How well do first-principles methods describe half-Heusler ScPtSb?

Lattice constant a
- calculated, PBE: 6.391 Å
- calculated, PBEsol: 6.312 Å
- calculated, r2SCAN: 6.357 Å
- calculated, LDA: 6.273 Å
- expt.: 6.312 Å (powder)